Computed values

Task: estimate the DFT (r2SCAN) result for chalcostibite copper antimony disulfide (uniaxial strain ε = +0.5% along [001]).
Answer: lowest optical phonon frequency at Γ (imaginary shown as negative) 35.37 1/cm, direction-averaged lattice contribution to the thermal conductivity at 300 K 3.219 W/(m·K) and average lattice thermal conductivity of the isotopically pure crystal at 300 K 3.229 W/(m·K)
When unstrained CuSbS2 (Pnma) is measured, the thermal conductivity is 1.5 W/(m K) (300 K).

Q: What does vdW-DF3-opt1 give for LaZrPb (P4/nmm)?
A: The mean atomic volume is 28.8 Å3/atom.

Task: estimate the DFT (r2SCAN) result for TiFeCoSi (F-43m) (+0.75% biaxial strain in the (001) plane).
Answer: average DOS within approximately ±0.2 eV of the Fermi level 0.406 states/eV per atom, avg. Fermi velocity v_F 2.750 10⁵ m/s, spin polarization ratio near the Fermi energy 99.52 %, max. atomic spin moment m_s 0.766 Bohr magnetons, strain energy 1.263 meV per atom and mean in-plane stress (negative in compression) 2.220 GPa

Q: What does hybrid DFT (HSE06) give for Fe3Si (Fm-3m) (-0.8% uniaxial strain along [001])?
A: The theoretical E_gap is 0.00 eV.
Measurements on unstrained Fe3Si (Fm-3m) find a band gap of 0 eV (metallic, no gap).

Q: What does DFT (r2SCAN) give for hexagonal Ru₃Zn (P-6m2, no. 187) ((10-10) biaxial strain, ε = -1%)?
A: The lowest optical phonon frequency at Γ (imaginary shown as negative) is 102.2 1/cm.

Task: estimate the DFT (r2SCAN) result for trigonal CaScCu₂Pb₂ (P-3m1, no. 164).
Answer: E_f -0.39 eV/atom

Task: estimate the hybrid DFT (HSE06) result for tetragonal LaFe₂SiP (I4mm, no. 107).
Answer: mean atomic volume 15.5 Å3/atom

Task: estimate the HSE06+BSE result for tetragonal LiBTiO₄ (I-4, no. 82).
Answer: ground-state direct-exciton binding energy 1.712 eV, optical gap (lowest bright exciton) 4.406 eV and 589 nm refractive index with excitonic contributions included 1.935

Q: What does PBEsol+U give for ZnMoO4 (I41/a) (at 4 GPa)?
A: The mean atomic volume is 10.2 Å3/atom.
Measurements on ZnMoO4 (P-1) at ambient pressure find a volume of 14.27 Å³/atom (diffraction).

Task: estimate the hybrid DFT (HSE06) result for cubic Ba₂AuCu (Fm-3m, no. 225) (remark: without LO-TO splitting).
Answer: highest-frequency Γ mode without LO–TO splitting 84 1/cm

Q: What does DFT (LDA) give for trigonal TiSTe (P-3m1, no. 164) ((0001) biaxial strain, ε = -1.5%)?
A: The lowest optical phonon frequency at Γ (imaginary shown as negative) is 46.07 1/cm.

Task: estimate the DFT (r2SCAN) result for Ti4WCo3 (P4/mmm).
Answer: average DOS within approximately ±0.2 eV of the Fermi level 0.893 states/eV per atom

Task: estimate the DFT-PBEsol result for NbCu2Pt (P4/mmm) (on the lattice of NbRu2Pt).
Answer: average DOS within approximately ±0.2 eV of the Fermi level 1.452 states/eV per atom, avg. Fermi velocity v_F 2.391 10⁵ m/s, directionally averaged bare plasma frequency 4.840 eV, ω_p (basal plane) 5.277 eV, bare c-axis plasma frequency ω_p,c 3.816 eV and direction-averaged ρλ 6.872 10⁻¹⁶ Ω m²

Task: estimate the r2SCAN+SOC result for hexagonal MgTi₄InN₂ (P-6m2, no. 187).
Answer: mean atomic volume 14.5 Å3/atom

Q: What does GAM give for cubic CuAuSn (F-43m, no. 216)?
A: The E_f is 0.15 eV/atom.

Q: What does TASK give for rhombohedral K₂HfI₆ (R-3, no. 148) (remark: doubtful)?
A: The m_e* is 1.61 m_e.